DFT results

Ca2PtCu3 in R-3m, rhombohedral was studied in r2SCAN+SOC, where its density of states N(E) averaged over approximately EF ± 0.2 eV equals 0.444 states/eV per atom.
Within TASK, indium monosulfide in Pnnm, orthorhombic (+1.6% equibiaxial strain in (001)) (remark: doubtful: the result may owe much to the strain of another method's geometry) is found to have a computed band gap of 2.3 eV. Measurements on unstrained InS (orthorhombic, Pnnm) find a band gap of 2.11 eV (single crystal, 10 K, optical absorption).
PbMn2I6 in C2/m was studied in rVV10 (remark: doubtful), where its mh* (harmonic average over directions) equals 1.365 m_0.
VSi in Pnma, orthorhombic (in the unit cell of TiSi) was studied in PBEsol (remark: without LO-TO splitting), where its maximum zone-center phonon frequency (no LO-TO splitting) equals 406 cm^-1.
L10 AuCu in P4/mmm was studied in N12, where its density of states N(E) averaged over approximately EF ± 0.2 eV equals 0.281 states/eV per atom and its average Fermi velocity equals 9.831 10⁵ m/s.
Within PET-MAD-S 1.6 (machine-learned potential), IrPdHf2 in Fm-3m is found to have a volume of 18 Å³/atom.
In4NP2As in P-4m2, tetragonal was studied in PET-OMat-S (machine-learned potential), where its K0 equals 64 GPa.
Within HSE06, La4PAsSb2 in P2/m (+0.5% uniaxial strain along [001]) is found to have a volume of 32 Å³/atom.
CsNa4CuO2Se in P4/mmm was studied in mBEEF, where its volume equals 24 Å³/atom.
PbSi3Ge8 in P1, triclinic was studied in HSE06, where its mh* (harmonic average over directions) equals 0.096 m_0 and its enthalpy of mixing ΔH_mix from the Imm2 end members PbGe2 and SiGe2 equals 23.49 meV/atom.
CsLi2SeCl in I4mm, tetragonal was studied in r2SCAN (remark: doubtful), where its mh* (harmonic average over directions) equals 1.983 m_0.
Mg2ZnO3 in I4/mmm, tetragonal (uniaxial ε_[110] = +2.4%, ε⊥ = 0) was studied in r2SCAN, where its total energy per atom referenced to zero strain equals 4.335 meV/atom and its tension-positive uniaxial stress equals 6.086 GPa.
Within LDA, Ti3Zn2Al in P2/m, monoclinic is found to have a computed band gap of 0.0 eV.
Be2ZnHgS4 in P-42m, tetragonal (+0.5% equibiaxial strain in (001)) was studied in LDA, where its total energy per atom referenced to zero strain equals 0.236 meV/atom and its average in-plane stress (tensile positive) equals 0.532 GPa.
Fe9Sn2Si in Immm was studied in MACE-MPA-0 (machine-learned potential), where its formation energy per atom equals 0.0 eV atom⁻¹.
Within HSE06, Sc3Ru2Pt in Cmmm is found to have a density of states N(E) averaged over approximately EF ± 0.2 eV of 0.372 states/eV per atom.
Ba2LaNbO6 in I4/m, tetragonal was studied in PBEsol (remark: without LO-TO splitting), where its maximum zone-center phonon frequency (no LO-TO splitting) equals 758 cm^-1.
Within r2SCAN, strontium stannate in Cmcm, orthorhombic (-1.6% uniaxial deformation along [100]) is found to have a volume of 13 Å³/atom. As measured, unstrained SrSnO3 (Pnma) has a volume of 13.07 Å³/atom (diffraction).
Within PBEsol, Be3HgTe4 in P-43m, cubic (-3% equibiaxial strain in (110)) is found to have a minimum optical phonon frequency ω_min at the Γ point (imaginary modes negative) of 47.95 cm^-1.
Ti4Pd in I4/mmm, tetragonal was studied in BLYP (remark: doubtful: it includes the strain energy of another functional's geometry), where its formation energy per atom equals -0.2 eV atom⁻¹.
TaMoS3Te in P3m1, trigonal (+1% equibiaxial strain in (0001)) was studied in LDA, where its computed band gap equals 0.0 eV.
Within MACE-MPA-0 (machine-learned potential), Ta2NbC2Si in I4mm, tetragonal is found to have a Voigt–Reuss–Hill shear modulus of 64.78 GPa, a Young's modulus (Voigt–Reuss–Hill average) of 176.7 GPa, a c11 of 367.6 GPa, a c12 of 183.1 GPa, a c13 of 138.8 GPa and a c33 of 304.9 GPa.
Na3TaSe4 in I-42m was studied in r2SCAN (remark: doubtful: two programs disagree under PBEsol), where its c equals 12.31 Å.
CaMn2P2 in P-3m1, trigonal was studied in HSEsol (remark: doubtful: it relaxed to a cell whose proportions differ from the given one's by over 8%; without LO-TO splitting), where its maximum zone-center phonon frequency (no LO-TO splitting) equals 283 cm^-1.